Simulation summary

With rSCAN, we obtain for rhombohedral ordered InP0.5As0.5 [R3m, No. 160] an average volume per atom of 26.9 Å3/atom.
With DFT-PBEsol, we obtain for NiCo2S4 [Fd-3m] (-0.8% uniaxial strain along [110]) an average DOS within approximately ±0.4 eV of the Fermi level of 0.513 states/eV per atom, an energy difference ΔE with respect to the unstrained lattice of 0.456 meV/atom and a uniaxial stress (tension positive) of -1.201 GPa.
Calculations on O4Sc2Zn spinel (biaxial ε∥ = -1%, (001) plane) with DFT-PBEsol yield a density ρ of 4.479 g/cm3, an average distance from each atom to its closest neighbor of 2.030 angstrom, a minimum distance from Sc to its nearest neighbors of 2.090 angstrom, a distance from scandium to the furthest atom in its first coordination sphere of 2.103 angstrom and a relative change in the (001) interplanar spacing of 1.011 %.
With LAK, we obtain for WC-type NbN [P-6m2] (-3% biaxial strain in the (0001) plane) an average DOS within approximately ±0.2 eV of the Fermi level of 0.053 states/eV per atom, an energy difference ΔE with respect to the unstrained lattice of 49.58 meV/atom and an average in-plane stress (tensile positive) of -24.81 GPa.
With DFT-PBEsol, we obtain for hexagonal Al3C5Zr3 [P63/mmc, No. 194] a formation energy of -0.60 eV atom⁻¹.
Calculations on ilmenite sodium bismuthate(V) [R-3, No. 148] (+1.8% [11-20]/[1-100] shear strain) with PBE+D3 yield a calculated band gap of 0.94 eV. Experimentally, unstrained NaBiO3 (R-3) has a band gap of 2.6 eV.
Calculations on orthorhombic F12Ni5Tl [Cmmm, No. 65] with PBE+U yield an average volume per atom of 12.7 Å3/atom.
Calculations on trigonal Hf3N6Nb2Ti [P-3m1, No. 164] with DFT (r2SCAN) yield a lattice constant a of 3.143 angstrom, a lattice parameter c of 15.38 angstrom, a density ρ of 10.77 g/cm3, an average distance from each atom to its closest neighbor of 2.208 angstrom, a minimum distance from N to its nearest neighbors of 2.194 angstrom and a distance from nitrogen to the furthest atom in its first coordination sphere of 2.263 angstrom.
With DFT (r2SCAN), we obtain for CrCo2Si [Fm-3m] a magnetization M of 1.00 μB per atom.
Calculations on trigonal LaLuO3 (lanthanum lutetium oxide) [P3m1, No. 156] (biaxial ε∥ = +2.4%, (0001) plane) with DFT-PBE (remark: doubtful) yield a distance from lanthanum to the furthest atom in its first coordination sphere of 2.640 angstrom.
Calculations on 8H-ZnS [P63mc] (-0.5% biaxial strain in the (10-10) plane) with Stillinger-Weber (force field) yield an average volume per atom of 19.7 Å3/atom. Experiment gives unstrained ZnS (8-layer polytype, P63mc) a volume of 19.71 Å³/atom (diffraction).
With DFT-PBE, we obtain for a sheet of C2CoN2S2 (uniaxially strained in-plane by +1.5%, normal to a shortest lattice vector) a vacuum work function of 4.87 eV.
With DFT-PBE, we obtain for orthorhombic Hf2N5Nb2Zr [Immm, No. 71] (biaxial ε∥ = +2.25%, (001) plane) an average DOS within approximately ±0.2 eV of the Fermi level of 0.460 states/eV per atom.
Calculations on Cu3Te2Se [P-6m2] with DFT (LDA) (remark: doubtful: it includes the strain energy of another functional's geometry) yield a formation energy of 0.03 eV atom⁻¹.
Calculations on hexagonal MoS4Ti [P-6m2, No. 187] (biaxial ε∥ = +3%, (0001) plane) with GFN1-xTB (tight binding) (remark: doubtful: it relaxed to a cell whose proportions differ from the given one's by over 8%) yield a calculated min. direct gap of 0.372 eV.
With PBE+D3, we obtain for monoclinic Cd2S3SeZn2 [Pm, No. 6] an average volume per atom of 23.2 Å3/atom.
With CHGNet 0.3.0+D3(BJ) (machine-learned potential), we obtain for monoclinic GeN2OSi [Cm, No. 8] (uniaxially strained by +3% along [010]) an average volume per atom of 12.8 Å3/atom.
Calculations on collapsed tetragonal CaFe2As2 [I4/mmm] (-2.4% biaxial strain in the (110) plane, other dimensions held) with PET-OMat-S (machine-learned potential) yield a lowest zone-center optical phonon frequency (negative if imaginary) of 155.4 cm⁻¹.
Calculations on LuAuSn [F-43m] (-0.8% uniaxial strain along [001]) with DFT-PBE yield an average volume per atom of 24.4 Å3/atom. In the lab, unstrained LuAuSn (F-43m) shows a volume of 23.58 Å³/atom (diffraction).
With SCAN, we obtain for tetragonal SnSe2 (tin(IV) selenide) [P42/mnm, No. 136] an average volume per atom of 27.8 Å3/atom. Measurements on SnSe2 (P-3m1) find a volume of 25.74 Å³/atom (diffraction).
Calculations on tetragonal PTO [P4mm, No. 99] ((001) biaxial strain, ε∥ = +3%, ε⊥ = 0) with DFT (LDA) yield a calculated band gap of 1.62 eV.
With HSE06@PBE, we obtain for AlYO3 [P3m1] (+2% biaxial strain in the (0001) plane, other dimensions held) a calculated band gap of 4.28 eV.
Calculations on orthorhombic ORbTeY [Pmm2, No. 25] (biaxial ε∥ = -2.25%, (001) plane) with PET-OMat-S+D3(BJ) (machine-learned potential) yield an average volume per atom of 32.5 Å3/atom.
With DFT-PBE, we obtain for CeAsO [P4/nmm] a degree of spin polarisation around EF of 74.02 % and a maximum site-projected spin moment of 0.615 Bohr magnetons.